DFT results

According to DFT-PBEsol, AuFe4Nb in F-43m has a volume of 12.6 Å^3/atom.
At the DFT-HSE06 level, ordered Ga0.4Al0.6P in R3m shows a theoretical minimum direct band gap of 2.888 eV.
At the DFT-PBEsol level, InBSb2 in P-4m2 (+1.6% uniaxial deformation along [001]) shows an in-plane ρ_0 × λ (⊥ c) of 77.14 10⁻¹⁶ Ω m², a product of resistivity and electron mean free path along the c direction of 91.11 10⁻¹⁶ Ω m², an elastic strain energy of 1.563 meV atom⁻¹ and a uniaxial stress (tension positive) of 1.176 GPa.
According to DFT-r2SCAN, RuLuRbH6 in F-43m has an E_f of -0.34 eV per atom.
At the DFT-HSE06 level, ZnNaLi2F6 in I4/m (remark: without LO-TO splitting) shows a highest Γ-point phonon frequency of 680 cm⁻¹.
At the SOGGA level, lanthanum scandium oxide in R3c shows an E_f of -3.55 eV per atom.
At the DFT-PBEsol level, AgNb2B6 in P6/mmm shows a single-crystal elastic constant C33 of 401.4 GPa, a single-crystal elastic constant C44 of 111.6 GPa, a ν_H of 0.267, a longitudinal acoustic velocity (polycrystalline average) of 7.975 km s⁻¹, a transverse sound velocity v_t of the polycrystalline aggregate of 4.499 km s⁻¹ and an elastic-constant Debye temperature T_D of 706.0 K.
According to DFT-PBEsol, PdCo4Pt in P2/m (in the MnCo4Pd lattice) has a total magnetic moment per atom of 1.21 μ_B/atom.
At the rigid-ion Morse (force field) level, Mg2SiO4 in Fd-3m (-2.4% biaxial strain in the (001) plane) shows a volume of 9.4 Å^3/atom. Experiment gives unstrained Mg2SiO4 (Fd-3m) a volume of 9.36 Å³/atom (diffraction).
According to HISS+SOC, orthorhombic tritantalum pentanitride (ε_biax = +1.5% in the (010) plane) has a theoretical minimum direct band gap of 3.006 eV.
According to WC, SrIn2Ag3 in P6/mmm (remark: doubtful: it includes the strain energy of another functional's geometry) has an E_f of -0.25 eV per atom.
At the DFT (LDA) level, Zn2ScGe in P4/mmm shows a D(E) averaged from about 0.2 eV below to about 0.2 eV above E_F of 0.269 states/eV per atom and an avg. Fermi velocity v_F of 8.541 10⁵ m/s.
At the rVV10 level, HgSbO2I in P21/m shows a theoretical bandgap of 1.25 eV.
According to DFT-PBEsol, CsHPo in Amm2 has a volume of 35.5 Å^3/atom.
According to PET-OMat-S (machine-learned potential), AlTiSc2 in Fm-3m has a B_0 of 72 GPa.
At the r2SCAN+SOC level, ZnLaGe2Si in I4mm shows an E_f of -0.37 eV per atom.
At the TASK level, ordered Ga0.5Al0.5N in P4/nmm (ε_biax = -0.8% in the (001) plane) shows a theoretical bandgap of 3.52 eV.
According to DFT-r2SCAN, GeRu2O6 in P-31m (remark: without LO-TO splitting) has a highest Γ-point phonon frequency of 782 cm⁻¹.
According to DFT-PBEsol, InAl2B2N5 in Imm2 (-3% uniaxial strain along [001]) has an elastic strain energy of 8.499 meV atom⁻¹ and a uniaxial stress (tension positive) of -9.556 GPa.
According to OFR2, LiO8 in C2 (-2.4% biaxial strain in the (001) plane, other dimensions held) has a D(E) averaged from about 0.2 eV below to about 0.2 eV above E_F of 0.252 states/eV per atom.
According to DFT-HSE06, Cd2Sc in P6/mmm (in the ScZn2 lattice) has a lowest zone-centre optic mode frequency (negative when imaginary) of 26.43 cm⁻¹.
At the DFT-PBEsol level, Al6GaSb7 in I-4m2 shows an E_f of -0.11 eV per atom.
At the CHGNet 0.3.0 (machine-learned potential) level, ordered K0.5Rb0.5AgO2 in Amm2 (under an applied pressure of 7.5 GPa) shows a volume of 15.6 Å^3/atom.
According to DFT-r2SCAN, Y6Pb3O2 in I4/mmm has an E_f of -1.64 eV per atom.